* iron (space group I4/mmm, #139), +2.4% biaxial strain in the (001) plane: DFT-PBEsol net magnetization 0.0 Bohr magnetons per atom; vs expt.: Fe (bct, I4/mmm): saturation moment per atom 2.2 μB (40 K, 0.8 nm film on MgO(001), Au capped, polarised neutron reflection)
* tetragonal double perovskite OsNiSr2O6: DFT (r2SCAN) net magnetization 0.4 Bohr magnetons per atom
* YCu2Er (space group Fm-3m): DFT (r2SCAN) net magnetization 0.7 Bohr magnetons per atom
* CoMgO2 (space group Pmc2_1, #26): DFT-PBEsol (remark: not the ground state) net magnetization 0.8 Bohr magnetons per atom
* MnCoP (space group P-62m, #189), started as Amm2: DFT (r2SCAN) net magnetization 1.1 Bohr magnetons per atom; vs expt.: MnCoP (Pnma): net moment 1.01 μB/atom (from the magnetisation)
* Pd2Pt2Fe3Mn (space group Pmmm, #47), -1.2% uniaxial strain along [100]: DFT-PBEsol net magnetization 1.6 Bohr magnetons per atom
* SnVSe4 (space group P2/m, #10), -1.5% uniaxial strain along [010]: DFT (LDA) net magnetization 0.0 Bohr magnetons per atom
* Ni5PtCoFe7 (space group P4mm, #99): DFT-PBEsol net magnetization 1.7 Bohr magnetons per atom